{"compound": "body-centered cubic niobium metal", "method": "AM05", "lattice constant a [Å]": 3.269, "experiment": "a = 3.301 Å (cubic)"}
{"compound": "Ba2YCu3O7", "space_group": "Pmmm", "method": "HSEsol", "energy of formation [eV/atom]": -1.94, "experiment": "formation enthalpy -2660 kJ/mol (solution calorimetry)"}
{"compound": "triclinic InP2Se6Tl", "space_group": "P-1, triclinic", "system": "structure from r2SCAN with the rVV10 vdW correction", "method": "G0W0@r²SCAN, plus r²SCAN's shift by spin-orbit coupling", "computed least direct gap [eV]": 2.55}
{"compound": "AlB2-type hafnium diboride", "space_group": "P6/mmm, hexagonal", "method": "LDA", "isotropic shear modulus [GPa]": 264, "isotropic Young's modulus [GPa]": 600, "isotropic Poisson's ratio": 0.137, "elastic constant C11 [GPa]": 646, "elastic constant C12 [GPa]": 72.0, "elastic constant C13 [GPa]": 140, "experiment": "shear modulus 223 GPa (ceramic), Young's modulus 500 GPa (polycrystal), Poisson's ratio 0.12 (polycrystal)"}
{"compound": "NaCl-type barium monoxide", "system": "using the r²SCAN-relaxed structure", "method": "PBE0", "computed band gap [eV]": 4.05, "experiment": "band gap 4.2 eV (single crystal)"}
{"compound": "rhombohedral indium(III) hydroxide (In(OH)3)", "space_group": "R-3, rhombohedral", "method": "vdW-DF3-opt2", "volume [Å³/atom]": 9.1}
{"compound": "tetragonal Au2Hf", "space_group": "I4/mmm, tetragonal", "method": "PBEsol", "lattice constant a [Å]": 3.523, "lattice constant c [Å]": 8.659, "experiment": "a = 3.52 Å (MoSi2 type)"}
{"compound": "trigonal magnesium bromide (MgBr2)", "space_group": "P-3m1, trigonal", "method": "optB88-vdW", "energy of formation [eV/atom]": -1.59, "experiment": "formation enthalpy -524 kJ/mol (CdI2 type)"}